Computed values

Formula, Symmetry, System, Method, Remark, Result, experiment
hexagonal cadmium(II) telluride, -, "(0001) biaxial strain, ε = -1%", Stillinger-Weber (force field), without LO-TO splitting, top optical phonon 207 cm⁻¹, unstrained CdTe (F-43m): highest zone-centre phonon = 141 cm⁻¹ (Raman scattering)
NiCu2Zn, "P4/mmm, tetragonal", under 6 GPa pressure, DFT (PBEsol), -, change in volume -3.240 %, -
c-boron nitride, -, -, DFT (PBE), -, hole mass (harmonic mean over directions) 0.523 m_e, -
InGa5N6, Cm, -, DFT (PBEsol), -, volume 12.0 Å³ per atom, -
2H-gallium(III) antimonide, -, -, r2SCAN meta-GGA, doubtful: it includes the strain energy of another functional's geometry, energy of formation -0.23 eV per atom, "GaSb (F-43m): formation enthalpy = -41.86 kJ/mol, or -0.2169 eV/atom (298 K)"
MgZnSe2, "P3m1, trigonal", -, PBEsol+D3(BJ), without LO-TO splitting, top optical phonon 313 cm⁻¹, -
Mn2SiO4, Fd-3m, on the lattice of Co2SiO4, DFT (PBEsol), -, largest spin moment on one atom 4.000 μB, "unstrained Mn2SiO4 (tephroite, Pnma): ordered moment = 2.56 μB (single crystal, for Mn, 20 K, M1 site, antiferromagnetic component, in applied magnetic field, polarized neutron diffraction)"
SnGePb3, "R3m, rhombohedral", -, PET-OMat-S (machine-learned potential), -, energy of formation 0.23 eV per atom, -
alpha-cristobalite silicon(IV) oxide, "P41212, tetragonal", -, DFT (PBEsol), -, lattice constant a 5.032 Å; lattice constant c 7.017 Å; density 2.246 g/cm³; mean distance to the nearest neighbour 1.619 Å; shortest distance from Si to another atom 1.619 Å, "a = 4.973, c = 6.926 Å (α-cristobalite), density = 2.26 g/cm³ (cristobalite, X-ray density, phase in fly ash sintered at 1200 C, X-ray diffraction)"
thallium monochloride, "Cmcm, orthorhombic", -, PET-MAD-S 1.6 (machine-learned potential), -, elastic Debye temperature 111.1 K, TlCl (Pm-3m): Debye temperature = 125 K
CoNiGeSi, "Pmm2, orthorhombic", "(010) biaxial strain, ε = +1.2%", DFT (PBEsol), -, lattice constant a 3.004 Å; lattice constant b 3.292 Å; lattice constant c 4.811 Å; density 7.620 g/cm³; mean distance to the nearest neighbour 2.368 Å; shortest distance from Ni to its first shell of neighbours 2.371 Å, -
PdNi3Ag2Sn2, Pm, +0.75% biaxial strain in the (010) plane, SevenNet-0 (machine-learned potential), -, volume 15.7 Å³ per atom, -
cubic perovskite cesium calcium tribromide, "Pm-3m, cubic", under 6 GPa pressure, HSE06 hybrid DFT, -, calculated smallest direct gap 6.020 eV, -
HfCo5NiGe6, "Cmm2, orthorhombic", under 5 GPa pressure, MACE-MPA-0 (machine-learned potential), -, volume 13.0 Å³ per atom, -
W3Fe, "R-3m, rhombohedral", -, vdW-DF-C09, -, density of states within about 0.2 eV of the Fermi level 0.778 states/eV per atom; mean Fermi velocity 4.618 10⁵ m/s; spin polarisation near the Fermi level 28.92 %; largest spin moment on one atom 2.101 μB, -
Ta5NbC6, "P-3m1, trigonal", -, DFT (PBE), -, density of states within about 0.4 eV of the Fermi level 0.329 states/eV per atom, -